| crystal | symmetry | system | expt. | functional | result |
|---|---|---|---|---|---|
| tetragonal MoCs₂F₅ | P4/mmm | - | - | r²SCAN | lattice parameter a 6.638 Å; c-axis length 4.151 Å; volumetric mass density 4.147 g/cc; mean NN distance 2.325 Å |
| orthorhombic AuAgPt₂W₂ | Imma | - | - | r²SCAN | lattice parameter a 3.951 Å; b-axis lattice constant 3.959 Å; c-axis length 24.75 Å; volumetric mass density 18.23 g/cc; mean NN distance 2.739 Å |
| trigonal Sn₂Pb₄Se₅Te | P3m1 | under 6 GPa | - | GGA-PBEsol | lattice parameter a 4.179 Å; c-axis length 20.55 Å; volumetric mass density 8.489 g/cc; mean NN distance 2.936 Å; minimum first-shell coordination distance d_min of Pb 2.954 Å; longest Pb–neighbour distance in the first coordination sphere 3.095 Å |
| tetragonal NbTiO₄ | I4̄m2 | - | - | r²SCAN | lattice parameter a 3.906 Å; c-axis length 9.759 Å; volumetric mass density 4.569 g/cc; mean NN distance 1.997 Å; minimum first-shell coordination distance d_min of O 1.995 Å; longest O–neighbour distance in the first coordination sphere 2.031 Å |
| orthorhombic NiZrGe | Pnma | -1% [010] uniaxial strain | NiZrGe (Pnma): a = 6.553, b = 3.883, c = 7.36 Å (quoted from experiment, on the paper's own axes) | r²SCAN | lattice parameter a 6.578 Å; b-axis lattice constant 3.841 Å; c-axis length 7.355 Å; volumetric mass density 7.955 g/cc; mean NN distance 2.512 Å; minimum first-shell coordination distance d_min of Zr 2.744 Å |
| monoclinic FeMn₂F₉ | C2/c | - | - | PBE+U | lattice parameter a 7.622 Å; b-axis lattice constant 12.85 Å; c-axis length 7.758 Å; β (conventional cell) 90.60 degrees |
| orthorhombic Ga₆AsP₅ | C222 | - | - | r²SCAN | lattice parameter a 5.485 Å; b-axis lattice constant 16.45 Å; c-axis length 5.486 Å; volumetric mass density 4.350 g/cc; mean NN distance 2.367 Å; minimum first-shell coordination distance d_min of Ga 2.360 Å |
| monoclinic Cu₅NiRu₂ | C2/m | under 20 GPa | - | r²SCAN | lattice parameter a 5.334 Å; b-axis lattice constant 8.287 Å; c-axis length 4.774 Å; volumetric mass density 10.74 g/cc; mean NN distance 2.387 Å; minimum first-shell coordination distance d_min of Ni 2.387 Å |
| tetragonal Zn₄SSePo₂ | I4̄2m | - | - | HSE | lattice parameter a 5.957 Å; c-axis length 11.90 Å; volumetric mass density 6.216 g/cc; mean NN distance 2.497 Å; minimum first-shell coordination distance d_min of Se 2.535 Å; longest Se–neighbour distance in the first coordination sphere 2.535 Å |
| orthorhombic Al₄CuIrBa₂ | Amm2 | biaxially strained by -2.4% in the (100) plane | - | r²SCAN | lattice parameter a 7.417 Å; b-axis lattice constant 4.133 Å; c-axis length 12.05 Å; volumetric mass density 5.739 g/cc; mean NN distance 2.692 Å; minimum first-shell coordination distance d_min of Ir 2.519 Å |
| orthorhombic CuBa₂O₃ | Immm | biaxially strained by +1.2% in the (001) plane | - | r²SCAN | lattice parameter a 3.843 Å; b-axis lattice constant 4.165 Å; c-axis length 12.95 Å; volumetric mass density 6.186 g/cc; mean NN distance 2.197 Å; minimum first-shell coordination distance d_min of O 1.913 Å |
| orthorhombic Ni₂ZnLu₂ | Immm | -3% [100] uniaxial strain | - | r²SCAN | lattice parameter a 4.005 Å; b-axis lattice constant 5.332 Å; c-axis length 7.960 Å; volumetric mass density 10.41 g/cc; mean NN distance 2.574 Å; minimum first-shell coordination distance d_min of Lu 2.778 Å |
| Ho2CN2O2 | P-3m1 | at 20 GPa | - | GGA-PBEsol | lattice parameter a 3.514 Å; c-axis length 7.853 Å; volumetric mass density 7.946 g/cc; mean NN distance 1.738 Å; minimum first-shell coordination distance d_min of N 1.219 Å; longest N–neighbour distance in the first coordination sphere 1.219 Å |
| triclinic Ga₂MgSSe₃ | P1 | +1% [001] uniaxial strain | - | HSE | lattice parameter a 5.665 Å; b-axis lattice constant 5.733 Å; c-axis length 6.731 Å; volumetric mass density 4.108 g/cc; mean NN distance 2.373 Å; longest Ga–neighbour distance in the first coordination sphere 2.423 Å |
| orthorhombic TiSi | Cmmm | +1.5% [001] uniaxial strain | unstrained TiSi (orthorhombic, Pnma): density 4.32 g/cm³ (theoretical density) | r²SCAN | lattice parameter a 3.636 Å; b-axis lattice constant 4.111 Å; c-axis length 3.862 Å; volumetric mass density 4.369 g/cc; mean NN distance 2.652 Å; minimum first-shell coordination distance d_min of Si 2.652 Å |
| monoclinic Ag₂Ni₄Mg₅Li₇ | Cm | biaxially strained by -1% in the (001) plane | - | r²SCAN | lattice parameter a 17.67 Å; b-axis lattice constant 4.366 Å; c-axis length 7.539 Å; volumetric mass density 3.855 g/cc; mean NN distance 2.598 Å; minimum first-shell coordination distance d_min of Ni 2.574 Å |